Q: What does r2SCAN+rVV10 give for Si substituting for Bi (site 3 of 4) in Bi4Se3Te3 [Cm] (1 in 12) (remark: doubtful: the moment doesn't fit the electron count, so bands are partly filled on this k-mesh)?
A: The net spin moment of the cell is 0.778 μB and the largest spin moment on one atom is 0.134 μB.

Q: What does DFT-PBEsol give for AlIn2PSb2 [P3m1, no. 156]?
A: The volume is 29.6 Å³/atom.

Task: estimate the DFT-r2SCAN result for AlGaN2(11-20) [R3m, no. 160] (d_slab = 4.7 Å).
Answer: surface energy 2.35 J/m2

Q: What does DFT-PBE give for a neutral vacancy on the tellurium sublattice in a sheet of WSeTe (36-atom supercell) (remark: doubtful)?
A: The electron affinity is 3.75 eV.

Q: What does DFT (LDA) give for a freestanding sheet of MgH4ZnO4 [P2/m, no. 10] (1-layer-thick film)?
A: The cleavage energy is 1.00 J/m2.

Task: estimate the PBE+D3(BJ) result for FeCoO4 [P2/m].
Answer: density of states within about 0.2 eV of the Fermi level 0.618 states/eV per atom, spin polarisation near the Fermi level -83.05 % and largest spin moment on one atom 2.033 μB

Q: What does DFT-r2SCAN give for Sb substituting for Te in K2Te [Fm-3m] (1 in 8) (remark: doubtful)?
A: The net spin moment of the cell is 1.001 μB.

Task: estimate the SevenNet-l3i5 (machine-learned potential) result for Co2MnWP2 [Pmn21, no. 31].
Answer: shear modulus (Hill average) 65.71 GPa and Young's modulus (Hill average) 179.8 GPa

Q: What does DFT-PBEsol give for Sr2AlTaO6 [P4/mcc] (remark: doubtful)?
A: The hole mass (harmonic mean over directions) is 2.820 m_e.

Task: estimate the rev-vdW-DF2 result for a sheet of ScGe2SbSe5 [P3m1] (1 layer).
Answer: mean distance to the nearest neighbour 2.759 Å, height between the outermost atoms 13.13 Å and lattice constant a 3.965 Å

Task: estimate the DFT (LDA) result for Si2CGe [P3m1].
Answer: density of states within about 0.2 eV of the Fermi level 0.251 states/eV per atom and mean Fermi velocity 5.362 10⁵ m/s

Task: estimate the DFT (LDA) result for AlSc2YO6 [R3, no. 146].
Answer: density 4.528 g/cm³, mean distance to the nearest neighbour 1.979 Å, lattice constant a 5.246 Å, lattice constant c 13.93 Å, mean distance from Al to its 6 nearest neighbours 1.944 Å and mean distance from Sc to its 6 nearest neighbours 2.099 Å

Q: What does DFT (LDA) give for Cu2Au(11-20) [P-3m1, no. 164] (d_slab = 6.8 Å)?
A: The mean distance to the nearest neighbour is 2.443 Å, the distance between the film's outermost nuclei is 5.587 Å and the shortest distance between two atoms is 2.353 Å.

Q: What does DFT-PBE give for a neutral vacancy on the silicon sublattice (site 5 of 5) in SnSi5C6 [P3m1, no. 156] (36-atom supercell) (remark: doubtful: the moment doesn't fit the electron count, so bands are partly filled on this k-mesh)?
A: The net spin moment of the cell is 1.124 μB and the largest spin moment on one atom is 0.171 μB.

Q: What does PET-OMat-S (machine-learned potential) give for NiTiO3 [R3c] (remark: not the ground state)?
A: The volume is 10.4 Å³/atom.
In experiments on NiTiO3 (R-3), the volume is 10.11 Å³/atom (diffraction).

Q: What does PET-OMat-S (machine-learned potential) give for the (010) surface of LuZr [Cm] (4.9 Å film)?
A: The surface energy is 1.22 J/m2.

Q: What does DFT-PBE give for FeAgAs [P4/nmm, no. 129]?
A: The volume is 15.6 Å³/atom.

Q: What does DFT-PBE give for CoRuSi [P-62m, no. 189]?
A: The density of states within about 0.4 eV of the Fermi level is 1.054 states/eV per atom, the spin polarisation near the Fermi level is -44.47 % and the largest spin moment on one atom is 1.335 μB.

Task: estimate the RPBE result for neutral lithium in an interstitial position in CuAlTe2 (copper aluminum telluride) [R3m, no. 160] (28-atom supercell).
Answer: density of states within about 0.4 eV of the Fermi level 0.155 states/eV per atom

Task: estimate the DFT-r2SCAN result for GaAlNP [Pmn21].
Answer: lattice constant a 3.489 Å, lattice constant b 6.143 Å, lattice constant c 5.692 Å, density 3.857 g/cm³, mean distance to the nearest neighbour 2.024 Å and mean distance from Al to its nearest neighbour 1.886 Å

Task: estimate the HSE03 result for a freestanding sheet of Sb2Se2S (remark: doubtful: it includes the strain energy of another functional's geometry).
Answer: energy of mixing from Sb2S3 and Sb2Se3 as such sheets 0.535 meV/atom

Task: estimate the DFT (LDA) result for Sr substituting for Y in tetragonal YOCl [P4/nmm] (1 in 8).
Answer: substitution energy 3.93 eV

Task: estimate the DFT (LDA) result for a freestanding sheet of rhombohedral bismuth triselenide (3-layer stack).
Answer: cleavage energy 0.29 J/m2

Q: What does rev-vdW-DF2 give for a freestanding sheet of PbFCl-type PbFI (2-layer stack)?
A: The electron affinity is 4.53 eV.